Simulation summary

At the DFT-HSE06 level, orthorhombic MgSiN2 in #33 shows a calculated E_g (direct) of 6.01 eV. In experiments on MgSiN2 (Pna21), the smallest direct gap is 6.35 eV (film, optical transmittance).
At the DFT-HSE06 level, Bi24RuAs7S48 in #1 shows a calculated E_g (direct) of 1.28 eV.
At the DFT-HSE06 level, ScGaO3 in #185 shows a calculated E_g (direct) of 5.07 eV and a calculated band-gap energy (incl. SOC) of 4.95 eV.
According to DFT-HSE06, FeSi4P4 in #1 has a calculated E_g (direct) of 2.10 eV. Measurements on FeSi4P4 (P1) find a smallest direct gap of 1.29 eV (powder, diffuse reflectance).
At the DFT-HSE06 level, wurtzite-stannite Li2CdGeS4 shows a calculated E_g (direct) of 3.50 eV. Experimentally, it has a band gap of 3.15 eV.
According to DFT-HSE06, Ge2Cl3F in P-1 has a calculated E_g (direct) of 4.57 eV.
According to DFT-HSE06, Sr5Al10Si14O48 in #1 has a calculated E_g (direct) of 6.19 eV, a calculated band-gap energy (incl. SOC) of 6.19 eV, a density ρ of 2.93 g/cc and an energy relative to the most stable decomposition products of 34 meV/atom.
At the DFT-HSE06 level, pseudowollastonite-type BaGeO3 shows a calculated E_g (direct) of 5.47 eV.
At the DFT-HSE06 level, BaGaAlSe4 in #125 shows a calculated E_g (direct) of 3.20 eV and a calculated band-gap energy (incl. SOC) of 2.71 eV.
At the DFT-HSE06 level, Ba3Ti3O8 in C2/m shows a calculated E_g (direct) of 0.93 eV, a density ρ of 5.78 g/cc and an energy relative to the most stable decomposition products of 29 meV/atom.
According to HSEsol, MgIn16Ge7Te32 in #82 has a calculated E_g (direct) of 0.98 eV, a density ρ of 5.45 g/cc and an energy relative to the most stable decomposition products of 88 meV/atom.
At the DFT-HSE06 level, Mg2ZnAs2 in #73 shows a calculated E_g (direct) of 1.70 eV and a calculated band-gap energy (incl. SOC) of 1.62 eV.